DFT results

- tetragonal Lu2ScAlO6 (P4/mmm): PW91 formation energy per atom -3.02 eV atom⁻¹
- rutile germanium(IV) oxide: DFT-LDA volume 9.1 Å3/atom [experiment: volume = 9.20 Å³/atom (diffraction)]
- Ti3Pt3Ge2Si (P3m1), +1% biaxial strain in the (0001) plane, other dimensions held: GGA-PBEsol calculated E_g 0.87 eV
- Co2Ni2SiGe3 (Pm), on the lattice of Pd2Ni2SiGe3: LAK density of electronic states g(E) within roughly 0.2 eV on either side of the Fermi level 0.390 states/eV per atom
- monoclinic CoCu3Al8 (C2), ε_biax = +1% in the (001) plane: GGA-PBEsol unit-cell edge length a 7.642 angstrom, b 6.030 angstrom, c 7.627 angstrom, ρ 4.511 g/cm³, avg. NN distance r_NN 2.453 angstrom, minimum first-shell distance around Al 2.452 angstrom
- cubic Cd2Ta2O7 (cadmium pyrotantalate) (Fd-3m): GGA-PBEsol volume 12.8 Å3/atom [experiment: volume = 12.71 Å³/atom (diffraction)]
- trigonal AuCuSn2 (P-3m1), ε_biax = -0.8% in the (0001) plane: PET-MAD-S 1.6 (machine-learned potential) volume 20.5 Å3/atom
- hexagonal GdCu5 (P6/mmm), ε_biax = -1% in the (0001) plane: GGA-PBE DOS at the Fermi level 0.578 states/eV per atom, degree of spin polarisation around E_F 7.66 %
- NiAs-type PtSb (P6_3/mmc), ε_biax = -2% in the (11-20) plane: GGA-PBE lowest optical-branch frequency at the BZ center (negative for an imaginary mode) 39.00 cm⁻¹
- cubic TaMnRuAl (F-43m): vdW-DF-cx total magnetic moment per atom 0.23 μ_B/atom
- trigonal InBNP (P3m1), at a pressure of 4 GPa: PBE0 calculated E_g 1.47 eV
- wurtzite indium monoarsenide (P6_3mc), -3% (0001) biaxial strain, out-of-plane dimension fixed: PET-OMat-S+D3(BJ) (machine-learned potential) ΔE vs. the undeformed cell 22.13 meV atom⁻¹, mean in-plane stress σ_∥ (positive = tensile) -4.443 GPa
- AgLiO (P4/mmm): GGA-PBEsol formation energy per atom -0.96 eV atom⁻¹
- HfSnO4 (Cm): r2SCAN meta-GGA unit-cell edge length a 13.02 angstrom, b 3.968 angstrom, c 6.940 angstrom, ρ 6.991 g/cm³, avg. NN distance r_NN 1.989 angstrom, β (conventional cell) 106.8 deg
- trigonal SnZrWSe6 (P3m1), at a pressure of 6 GPa: rev-vdW-DF2 volumetric strain -11.45 %
- In3Al2GaSe4Te2, atomically thin sheet, +1.5% uniaxial strain along the shortest lattice vector: PBE0@PBE conduction band minimum below the vacuum level 3.45 eV
- monoclinic Si5C3 (Pm), at a pressure of 6 GPa: GGA-PBEsol density of electronic states g(E) within roughly 0.2 eV on either side of the Fermi level 0.233 states/eV per atom
- trigonal Ga2SeS (P3m1), +2% strain along the [1-100] axis, no transverse cell relaxation: PBE+D3(BJ) ΔE vs. the undeformed cell 2.517 meV atom⁻¹, uniaxial normal stress (compression negative) 1.930 GPa
- merenskyite (palladium ditelluride): HSEsol calculated E_g 0.00 eV [experiment: band gap = 0 eV (a metal, no gap)]
- Ru9Rh (P-6m2), -2.4% biaxial strain in the (0001) plane: r2SCAN meta-GGA density of electronic states g(E) within roughly 0.2 eV on either side of the Fermi level 0.781 states/eV per atom, ΔE vs. the undeformed cell 36.98 meV atom⁻¹, mean in-plane stress σ_∥ (positive = tensile) -19.28 GPa
- hexagonal SiO2 (silicon(IV) oxide) (P6_222): r2SCAN meta-GGA calculated E_g 6.29 eV [experiment: SiO2 (α-quartz, P3121): band gap = 8.9 eV]
- cubic LuS (lutetium monosulfide) (F-43m): revPBE (remark: doubtful: it includes the strain energy of another functional's geometry) formation energy per atom -1.37 eV atom⁻¹ [experiment: LuS (Fm-3m): formation enthalpy = -416.6 kJ/mol (powder, 298 K, Knudsen effusion mass spectrometry with Gibbs-Duhem integration)]
- wurtzite AlN (P63mc), on the lattice of GaN: DFT-LDA compression modulus 155 GPa [experiment: unstrained AlN (P63mc): bulk modulus = 205 GPa]
- trigonal TiW3Al2C2 (P-3m1), P-3m1 atomic arrangement with 0% mixed pairs: GGA-PBEsol density of electronic states g(E) within roughly 0.4 eV on either side of the Fermi level 0.493 states/eV per atom, total-energy difference E − E(ordered P3m1) 50.78 meV atom⁻¹
- monoclinic CdMnTe2 (Cm), +1.5% strain along the [010] axis, no transverse cell relaxation: GGA-PBEsol largest atomic spin magnetic moment 4.026 μ_B, ΔE vs. the undeformed cell 1.292 meV atom⁻¹, uniaxial normal stress (compression negative) 0.963 GPa
- CuAu-I GaAlAs2, ε_biax = +2% in the (001) plane: WC calculated E_g 0.51 eV
- AgLiZnS2 (I-4m2): GGA-PBEsol calculated direct gap E_g,dir 0.803 eV
- orthorhombic PbSiGe2 (Pmm2), uniaxial strain ∥ [100]: +4.5%: rev-vdW-DF2 (remark: doubtful) density of electronic states g(E) within roughly 0.2 eV on either side of the Fermi level 0.125 states/eV per atom
- tetragonal RbCuVN2 (P-4m2): GGA-PBE calculated E_g 0.00 eV
- orthorhombic GaAlPSb (I2_12_12_1), shear strain of +5.4% between the [100] and [001] directions: GGA-PBEsol calculated direct gap E_g,dir 0.279 eV
- rhombohedral TiSiC2 (R3m), ε_biax = -2% in the (0001) plane: PET-MAD-S 1.6+D3(BJ) (machine-learned potential) ΔE vs. the undeformed cell 13.09 meV atom⁻¹, mean in-plane stress σ_∥ (positive = tensile) -9.327 GPa
- Sc2Ge2Te5 (P-3m1): GLLB-SC electron band mass 0.53 m_0